First-principles data

| Formula | Symmetry | experiment | Functional | Remark | Theoretical band-gap energy [eV] |
|---|---|---|---|---|---|
| LuNi5Sn | Pnma | - | r²SCAN+rVV10 | - | 0.00 |
| CuMg2BS4 | I-4 | - | DD-r²SCANH with spin-orbit coupling | - | 3.72 |
| ZnBeO2 | I-42d | - | DD-r²SCANH with spin-orbit coupling | - | 6.03 |
| SbAs3Se6 | P21/m | - | HSE06 hybrid DFT | - | 0.94 |
| Tl2CaSe2 | R-3m | - | HSE06 hybrid DFT | - | 1.32 |
| ZnSe | P63mc | ZnSe (zincblende, F-43m): band gap = 2.67 eV | G0W0 with spin-orbit coupling | - | 2.65 |
| Sc16CrGe15O56 | R-3m | - | r2SCAN meta-GGA | - | 0.77 |
| Mg7HgZn56O64 | Cm | - | r2SCAN meta-GGA | - | 1.38 |
| Sc18Mo2SeO36 | P-3 | - | r²SCANh | - | 3.64 |
| Fe15RuP64 | C2 | - | HSE06 hybrid DFT | - | 1.81 |
| Ca6PbO8 | Fm-3m | - | HSE06 hybrid DFT | - | 3.35 |
| Ba16InAl31O64 | P1 | - | HSE06 hybrid DFT | - | 5.56 |
| MgZn3S4 | P-43m | Zn0.75Mg0.25S (alloy, P63mc): band gap = 3.95 eV (film, 300 K, optical transmission) | G0W0 with spin-orbit coupling | - | 4.01 |
| Na2Ga2S3 | C2/m | - | HSE06 hybrid DFT | - | 2.93 |
| AuIn3O6 | P-1 | - | HSE06 hybrid DFT | - | 2.58 |
| AgAl3As2Te2 | P-4m2 | - | HSE06 hybrid DFT | - | 1.57 |
| LuOI | P4/nmm | - | HSE06 hybrid DFT | - | 4.22 |
| NdSI | R-3m | - | HSE06 hybrid DFT | 4f levels left out | 3.27 |
| monoclinic BiCrO3 | - | band gap = 2.7 eV (approximate value) | HSE06 hybrid DFT | - | 2.78 |
| Zn8Be7AuS16 | P1 | - | r2SCAN meta-GGA | - | 0.21 |
| BiMg2O2(AsO4) | Cmcm | - | DD-RSH-CAM with spin-orbit coupling | - | 5.91 |
| Mg2ZnP2 | P3m1 | - | evGW0 | - | 1.97 |
| Li2MnN2 | P-3m1 | - | HSE06 hybrid DFT | - | 2.08 |
| ZnTc2O8 | P-3m1 | - | rev-vdW-DF2 | - | 3.24 |
| GaOF | P41212 | - | DD-r²SCANH with spin-orbit coupling | - | 7.31 |
| Mg4CdSe5 | P3m1 | - | HSE06 hybrid DFT | - | 2.58 |
| ZrBe | Pm-3m | - | r2SCAN meta-GGA | - | 0.00 |
| Lu12BiSb3O28 | C2/m | - | r²SCANh | - | 3.38 |
| CdAs2 | I4122 | band gap = 1.0 eV (tetragonal) | G0W0 with spin-orbit coupling | - | 0.94 |
| monoclinic AgSbS2 | C2/c | band gap = 1.7 eV (miargyrite) | DD-r²SCANH with spin-orbit coupling | - | 2.03 |
| rutile SnO2 | P42/mnm | band gap = 3.5 eV (n-type electrode) | HSE06 hybrid DFT | - | 2.90 |
| CuAu2 | I4/mmm | - | r2SCAN meta-GGA | - | 0.00 |